Computed values

| Compound | Symmetry | Case | experiment | Method | Remark | Result |
|---|---|---|---|---|---|---|
| 4H-SnS2 | P63mc | -1% uniaxial strain along [11-20] | - | MACE-MPA-0+D3(BJ) (machine-learned potential) | - | average volume per atom 22.1 Å3/atom |
| LaErCu2Si2 | P-3m1, no. 164 | - | - | r²SCAN | - | average DOS within approximately ±0.2 eV of the Fermi level 0.901 states/eV per atom; DOS spin polarization near EF -67.72 %; maximum atom-resolved spin moment 2.929 μB |
| NbPt2Ni | I4/mmm, no. 139 | using the HfPt2Ni cell parameters | - | GGA-PBEsol | - | net magnetization 0.00 Bohr magnetons per atom |
| C10H4F3NO2S | P21/c, no. 14 | under 2 GPa pressure | C10H4F3NO2S (P21/c): a = 6.012 Å (single crystal, 120 K, single-crystal X-ray diffraction, on the paper's own axes) | r²SCAN+D3(BJ) | - | a-axis lattice constant 5.756 angstrom; b 21.27 angstrom; c 8.325 angstrom; density 2.094 g/cm³; average nearest-neighbor distance 1.264 angstrom; shortest F nearest-neighbour distance 1.345 angstrom |
| V11Mn | Immm, no. 71 | - | - | PET-OMat-S (machine-learned potential) | - | compression modulus 179 GPa |
| Ag2AlH5 | P4/mmm, no. 123 | - | - | HSE06 | - | calculated min. direct gap 0.435 eV; directionally averaged hole effective mass (harmonic mean) 0.402 m0 |
| TbPtP | F-43m, no. 216 | - | - | BEEF-vdW | - | average volume per atom 21.6 Å3/atom |
| BaInTe2F | P4/mmm, no. 123 | - | - | PET-MAD-S 1.6 (machine-learned potential) | - | average volume per atom 29.8 Å3/atom |
| CrAl2S4 | P-1, no. 2 | - | - | HSE06 | - | maximum atom-resolved spin moment 3.494 μB |
| In8P3Sb5 | Cm, no. 8 | Cm site ordering, fraction of unlike pairs = 46% | - | GGA-PBEsol | - | average volume per atom 31.0 Å3/atom |
| Ba2Bi2O7 | C2/m, no. 12 | under biaxial strain of -3.6% in the (010) plane | - | evGW0@r²SCAN | - | calculated energy gap 3.24 eV |
| Y3Ni3Cd2N2 | R-3m | on the lattice of Y3Ni3Zn2N2 | - | r²SCAN | - | average DOS within approximately ±0.4 eV of the Fermi level 0.410 states/eV per atom |
| Co4Cu | R-3m, no. 166 | - | - | r²SCAN | - | average DOS within approximately ±0.2 eV of the Fermi level 0.667 states/eV per atom; DOS spin polarization near EF -61.10 %; maximum atom-resolved spin moment 1.903 μB |
| TiMo2TaSi4 | Pmm2, no. 25 | +2.4% (100) biaxial strain, out-of-plane dimension fixed | - | SevenNet-0 (machine-learned potential) | - | E_strain 27.25 meV atom⁻¹; mean in-plane stress σ∥ (positive = tensile) 10.97 GPa |
| W5Co | Cmmm, no. 65 | -2.25% [100] uniaxial strain | - | BEEF-vdW | - | net magnetization 0.27 Bohr magnetons per atom |
| As2O3 | R3m, no. 160 | - | As2O3 (phase not stated): band gap 4.0 eV (approximate value) | HSE06+D3 | - | calculated energy gap 4.53 eV |
| ZrTi5N8 | Cmmm, no. 65 | - | - | r²SCAN | - | density 4.879 g/cm³; average nearest-neighbor distance 2.066 angstrom; a-axis lattice constant 5.943 angstrom; b 8.519 angstrom; c 5.952 angstrom; average first-shell bond length around the N site 2.105 angstrom |
| TiAlB4 | P6/mmm, no. 191 | under biaxial strain of +3% in the (11-20) plane | - | r²SCAN | - | average volume per atom 9.0 Å3/atom |
| Li9BiSb2 | Immm, no. 71 | under biaxial strain of +0.75% in the (001) plane | - | evGW@r²SCAN | - | calculated min. direct gap 1.410 eV |
| Y3Co2In4 | P-6, no. 174 | - | - | PET-OMat-S (machine-learned potential) | - | average volume per atom 21.9 Å3/atom |
| Al2F3 | C2/m, no. 12 | using the In2F3 cell parameters | - | r²SCAN | - | average nearest-neighbor distance 1.883 angstrom; average Al-site bond length (5 nearest neighbors) 2.394 angstrom |
| V3Mo2Cr4 | P-3m1, no. 164 | under 20 GPa pressure | - | BEEF-vdW | - | calculated energy gap 0.00 eV |
| Ba2RuHgN | P4/mmm, no. 123 | - | - | BEEF-vdW | - | ΔEf -0.40 eV per atom |
| CaZrN2 | I-42d | - | - | r²SCAN | - | average volume per atom 16.7 Å3/atom |
| Zr4PbCdC2 | P-6m2, no. 187 | - | - | rSCAN | - | average DOS within approximately ±0.2 eV of the Fermi level 0.429 states/eV per atom |
| C6H8Al2O4 | P-1, no. 2 | under 3 GPa pressure | - | HSE06+D3(BJ) | - | average volume per atom 8.5 Å3/atom |
| NbS3-I | P-1 | -1.6% biaxial strain in the (001) plane | - | HSE06+D3 | - | average volume per atom 18.6 Å3/atom |
| Ta5Cu | P4/mmm, no. 123 | - | - | SevenNet-l3i5 (machine-learned potential) | - | average volume per atom 17.3 Å3/atom |
| CaIn2SiO6 | Cc, no. 9 | under biaxial strain of -3.6% in the (001) plane | - | EV93 | - | average electron effective mass 0.38 m0 |
| Zr2NbB4 | Immm, no. 71 | - | - | GGA-PBEsol | - | average volume per atom 11.3 Å3/atom |
| Pt4ZnO8 | R-3m, no. 166 | - | - | CHGNet 0.3.0 (machine-learned potential) | without LO-TO splitting | highest-frequency Γ mode without LO–TO splitting 484 cm^-1 |
| Hg2Pt2Ga | Immm, no. 71 | - | - | GGA-PBEsol | - | ΔEf -0.23 eV per atom |